## fcc Cs
rev-vdW-DF2 results
lattice constant a: 7.549 Å

## A15 Mo3Si
BEEF-vdW results
lattice constant a: 4.910 Å
lab value: a = 4.89 Å

## P2Pd3S8 (space group P-3m1)
AM05 results
lattice constant a: 7.132 Å
length of lattice vector c: 7.535 Å
lab value: a = 6.836, c = 7.239 Å (diffraction)

## magnetite (Fe3O4)
HSE06+D3 results
remark: D3 may have made this false
lattice constant a: 8.367 Å
lab value: a = 8.394 Å (inverse spinel)